{"formula": "SnZrHfC", "sg": "P63mc", "xc": "DFT (PBEsol)", "bulk modulus [GPa]": 144}
{"formula": "SnGe4Si", "sg": "Imm2", "xc": "GFN1-xTB (tight binding)", "bulk modulus [GPa]": 70}
{"formula": "CrB-type CaSi", "sg": "Cmcm", "xc": "DFT (PBEsol)", "bulk modulus [GPa]": 57}
{"formula": "Ti3Ta2CN4", "sg": "P-6m2", "xc": "PET-OMat-S (machine-learned potential)", "bulk modulus [GPa]": 272}
{"formula": "AlSiS3", "sg": "P-31m", "xc": "PET-OMat-S+D3(BJ) (machine-learned potential)", "bulk modulus [GPa]": 41}
{"formula": "AuAgSr2PSb", "sg": "Cm", "xc": "DFT (PBEsol)", "bulk modulus [GPa]": 58}
{"formula": "Cs2SnBr4I2", "sg": "I4/mmm", "xc": "DFT (PBEsol)", "bulk modulus [GPa]": 11}
{"formula": "Ni4AgIn", "sg": "Cmmm", "xc": "r2SCAN meta-GGA", "bulk modulus [GPa]": 164}
{"formula": "AlPdPtMg", "sg": "F-43m", "xc": "HSEsol", "bulk modulus [GPa]": 158}
{"formula": "HfSeH2", "sg": "R3m", "xc": "MACE-MPA-0 (machine-learned potential)", "bulk modulus [GPa]": 83}
{"formula": "ordered Mg0.75Cd0.25O", "sg": "Pmm2", "xc": "PET-OMat-S (machine-learned potential)", "bulk modulus [GPa]": 116}
{"formula": "IrTi", "sg": "Pnma", "xc": "DFT (PBEsol)", "bulk modulus [GPa]": 224}
{"formula": "Ti4NiAg", "sg": "P4/mmm", "xc": "PET-OMat-S (machine-learned potential)", "bulk modulus [GPa]": 120}
{"formula": "Mo3V2", "sg": "R-3m", "xc": "HSE06 hybrid DFT", "bulk modulus [GPa]": 256}
{"formula": "ordered In0.8Al0.2P0.8Sb0.2", "sg": "R3m", "xc": "PET-MAD-S 1.6 (machine-learned potential)", "bulk modulus [GPa]": 62}
{"formula": "InZnAgHf", "sg": "P4mm", "xc": "DFT (PBEsol)", "bulk modulus [GPa]": 107}
{"formula": "GaCu2Sc", "sg": "P4/mmm", "xc": "DFT (PBEsol)", "bulk modulus [GPa]": 106}
{"formula": "LiNaNb2O6", "sg": "Pmm2", "xc": "DFT (PBEsol)", "bulk modulus [GPa]": 130}
{"formula": "Al5P4Sb", "sg": "I-4m2", "xc": "PET-OMat-S (machine-learned potential)", "bulk modulus [GPa]": 73}
{"formula": "ZnAgHf4N2", "sg": "P-6m2", "xc": "DFT (PBEsol)", "bulk modulus [GPa]": 156}
{"formula": "Al4PtSi", "sg": "R-3m", "xc": "DFT (PBEsol)", "bulk modulus [GPa]": 106}
{"formula": "Ca4AsSe2Cl", "sg": "I4/mmm", "xc": "DFT (PBEsol)", "bulk modulus [GPa]": 46}
{"formula": "SnHfTe4", "sg": "P3m1", "xc": "rVV10", "bulk modulus [GPa]": 28}
{"formula": "BaAl2Se2Te2", "sg": "Cccm", "xc": "DFT (PBEsol)", "bulk modulus [GPa]": 26}
{"formula": "BiCs2F6", "sg": "P-3m1", "xc": "SevenNet-0 (machine-learned potential)", "bulk modulus [GPa]": 16}
{"formula": "Al5N2P2As", "sg": "R3m", "xc": "DFT (PBEsol)", "bulk modulus [GPa]": 100}
{"formula": "Zr4Sn3HfC2", "sg": "Fmmm", "xc": "MACE-MPA-0 (machine-learned potential)", "bulk modulus [GPa]": 96}
{"formula": "rhombohedral BaTiO3", "sg": "R3m", "case": "at 8 GPa", "xc": "DFT (PBEsol)", "bulk modulus [GPa]": 186, "experimental value": "BaTiO3 (rhombohedral perovskite, R3m): bulk modulus 124 GPa (175 K, high-pressure neutron powder diffraction)"}
{"formula": "ZnAu2AgBa", "sg": "I-4m2", "xc": "DFT (PBEsol)", "bulk modulus [GPa]": 67}
{"formula": "MgScInAl", "sg": "Pmmm", "xc": "PET-OMat-S (machine-learned potential)", "bulk modulus [GPa]": 64}
{"formula": "Ag7Si", "sg": "Fm-3m", "xc": "MACE-MPA-0 (machine-learned potential)", "bulk modulus [GPa]": 82}
{"formula": "Ba4PC", "sg": "P2/m", "xc": "DFT (PBEsol)", "bulk modulus [GPa]": 11}